Computed values

- S2SeTeZn4 (space group Amm2): PBEsol longitudinal speed of sound in a polycrystal 4.588 km/s, transverse speed of sound in a polycrystal 2.429 km/s, elastic Debye temperature 288.1 K
- Al3Ga2In3N5P3 (space group Cm): PET-OMat-S (machine-learned potential) longitudinal speed of sound in a polycrystal 6.168 km/s, transverse speed of sound in a polycrystal 3.400 km/s, elastic Debye temperature 446.4 K
- Al (space group Fm-3m): PBE longitudinal speed of sound in a polycrystal 6.487 km/s, transverse speed of sound in a polycrystal 3.193 km/s, elastic Debye temperature 418.9 K; vs measured: longitudinal speed of sound = 6.32 km/s (at 5 MHz), transverse speed of sound = 3040 m/s (298 K, rolled), Debye temperature = 428 K (compiled low-temperature limit)
- Al2As5In3 (space group Imm2): PBEsol longitudinal speed of sound in a polycrystal 4.567 km/s, transverse speed of sound in a polycrystal 2.510 km/s, elastic Debye temperature 281.7 K
- CdO6Sn2Zn (space group R3): PBEsol longitudinal speed of sound in a polycrystal 5.468 km/s, transverse speed of sound in a polycrystal 2.541 km/s, elastic Debye temperature 370.0 K
- diamond cubic Si (space group Fd-3m): LDA longitudinal speed of sound in a polycrystal 8.797 km/s, transverse speed of sound in a polycrystal 5.253 km/s, elastic Debye temperature 642.4 K; vs measured: longitudinal speed of sound = 9 km/s (293 K), transverse speed of sound = 5.344 km/s (cubic, 0 K), Debye temperature = 640 K (diamond, 300 K)
- C6Ge4SiSn (space group Cm): PET-OMAD-S (machine-learned potential) longitudinal speed of sound in a polycrystal 7.740 km/s, transverse speed of sound in a polycrystal 4.734 km/s, elastic Debye temperature 674.5 K
- Al3As3Ga3P2Sb (space group P31m): MACE-MPA-0+D3(BJ) (machine-learned potential) longitudinal speed of sound in a polycrystal 5.513 km/s, transverse speed of sound in a polycrystal 2.895 km/s, elastic Debye temperature 340.1 K
- beta-mercury sulfide (space group F-43m): PBEsol (remark: doubtful) longitudinal speed of sound in a polycrystal 3.223 km/s, transverse speed of sound in a polycrystal 1.350 km/s, elastic Debye temperature 154.3 K; vs measured: HgS (cinnabar, P3121): longitudinal speed of sound = 2.4 km/s, transverse speed of sound = 1.27 km/s; HgS (phase not stated): Debye temperature = 152 K (calorimetric, extrapolated to 0 K)
- C3Ge5 (space group P-43m): GFN1-xTB (tight binding) longitudinal speed of sound in a polycrystal 6.268 km/s, transverse speed of sound in a polycrystal 3.571 km/s, elastic Debye temperature 475.8 K
- Al4B2NP5 (space group P1): PET-MAD-S 1.6 (machine-learned potential) longitudinal speed of sound in a polycrystal 8.874 km/s, transverse speed of sound in a polycrystal 5.311 km/s, elastic Debye temperature 702.3 K
- AlGa2In3P2Sb4 (space group C2): PET-MAD-S 1.6 (machine-learned potential) longitudinal speed of sound in a polycrystal 4.182 km/s, transverse speed of sound in a polycrystal 2.326 km/s, elastic Debye temperature 251.9 K